## Ir4Ni5Pt in Amm2
PET-OMat-S (machine-learned potential) results
formation energy: 0.0 eV per atom

## Sc3Fe2RuSi3 in Amm2
PBEsol results
lattice constant a: 3.383 Å
lattice constant b: 11.44 Å
lattice constant c: 6.713 Å
density: 5.518 g/cm³
mean distance to the nearest neighbour: 2.482 Å
shortest distance from Sc to its first shell of neighbours: 2.616 Å

## NaCrHfTe4 in Cm, spins alternating (110) planes
HSE06 results
largest spin moment on one atom: 3.408 μB

## SbPTe3 in C2/m
r²SCAN+D3(BJ) results
formation energy: 0.0 eV per atom

## MoSe2 in C2/m, +1.5% biaxial strain in the (100) plane
r²SCAN+rVV10 results
lattice constant a: 13.69 Å
lattice constant b: 3.345 Å
lattice constant c: 6.022 Å
density: 6.625 g/cm³
mean distance to the nearest neighbour: 2.543 Å
shortest distance from Mo to its first shell of neighbours: 2.507 Å
observed: unstrained MoSe2 (2H, P63/mmc): density = 6.9 g/cm³

## CaAuHg3 in I4mm
LDA results
remark: doubtful: it includes the strain energy of another functional's geometry
formation energy: -0.4 eV per atom

## VRh8 in I4/mmm, at 6 GPa
r²SCAN+SOC results
density of states within about 0.2 eV of the Fermi level: 0.994 states/eV per atom

## Na2BaSrB2O6 in Cm
PBEsol results
calculated smallest direct gap: 3.736 eV

## tetragonal YNbO4, at 2 GPa
r2SCAN results
calculated band gap: 4.3 eV
observed: YNbO4 (C2/c): optical gap = 4.4 eV (at an unstated temperature, from Tauc plots of transmittance, on a single crystal)

## Ta3ReS8 in P-6m2, +4.5% biaxial strain in the (0001) plane, other dimensions held
rev-vdW-DF2 results
density of states within about 0.4 eV of the Fermi level: 0.631 states/eV per atom
energy relative to the unstrained cell: 57.20 meV/atom
mean in-plane stress, positive in tension: 10.12 GPa

## CaPb2Te3 in Immm
PBEsol results
hole mass (harmonic mean over directions): 0.154 m_e
shear modulus (Hill average): 24.37 GPa
Young's modulus (Hill average): 61.61 GPa
Poisson's ratio (Hill average): 0.264
longitudinal speed of sound in a polycrystal: 3.285 km/s

## Ni2GeO4 in Fd-3m
PBEsol+SOC results
largest spin moment on one atom: 1.544 μB
largest orbital moment on one atom, in size: 0.144 μB
observed: ordered moment = 2.2 μB (spinel, for Ni, neutron diffraction)